Calculated properties

DFT-PBEsol run on Hf2SC MAX phase finished: heat of formation = -1.47 eV per atom
PET-OMAD-S (machine-learned potential) run on rubidium silver mercury selenide (RbAgHgSe2) (space group No. 119) finished: heat of formation = -0.49 eV per atom
MS-PBEl run on In2Al6N4Sb3As (space group No. 8) (remark: doubtful: it includes the strain energy of another functional's geometry) finished: heat of formation = -0.30 eV per atom
PET-MAD-S 1.6+D3(BJ) (machine-learned potential) run on magnesium yttrium telluride (MgY2Te4) (space group No. 166) finished: heat of formation = -1.46 eV per atom
DFT (LDA) run on Hg3Be2Se4Te (space group R3m) (remark: doubtful: it includes the strain energy of another functional's geometry) finished: heat of formation = -0.24 eV per atom
DFT (r2SCAN) run on Cu3Au-type Sc3In finished: heat of formation = -0.35 eV per atom
DFT-PBEsol run on intermetallic Mg3Pd4In2 (space group No. 164) finished: heat of formation = -0.61 eV per atom
DFT (LDA) run on CrFCl2 (space group No. 71) (remark: doubtful: it includes the strain energy of another functional's geometry) finished: heat of formation = -1.71 eV per atom
OFR2 run on niobium tantalum vanadium carbide (NbTa2VC3) (space group No. 160) (remark: doubtful: it includes the strain energy of another functional's geometry) finished: heat of formation = -0.61 eV per atom
DFT (LDA) run on intermetallic YAu2SnAl (space group No. 129) (remark: doubtful: it includes the strain energy of another functional's geometry) finished: heat of formation = -0.67 eV per atom
DFT (r2SCAN) run on Pd2CuSn (space group Pmma) finished: heat of formation = -0.33 eV per atom
DFT-PBEsol run on intermetallic LiYbSn (space group No. 187) finished: heat of formation = -0.62 eV per atom
LAK run on titanium tungsten palladium silicide (TiWPd2Si2) (space group No. 11) (remark: doubtful: it includes the strain energy of another functional's geometry) finished: heat of formation = -0.40 eV per atom
mBEEF run on intermetallic Ca8Pd5AuZn2 (space group No. 42), 17% unlike-species pairs, Fmm2 ordering (remark: doubtful: it includes the strain energy of another functional's geometry) finished: heat of formation = -0.66 eV per atom
TPSS run on tungsten molybdenum oxide (WMoO6) (space group No. 65) (remark: doubtful: it includes the strain energy of another functional's geometry) finished: heat of formation = -1.92 eV per atom
DFT (r2SCAN) run on intermetallic CaGa2 (space group No. 166) finished: heat of formation = -0.24 eV per atom; vs experimental value: CaGa2 (P63/mmc): formation enthalpy -116 kJ/mol (give or take 0.05, at 298 K, by liquid-gallium solution calorimetry)